When TaS2 (P63/mmc) is measured, the plasma energy is 2.98 eV (single crystal, in the basal plane, in-plane reflectivity). r2SCAN, from the optical spectrum gives 3R-tantalum disulfide a plasma energy of the free electrons of 3.04 eV.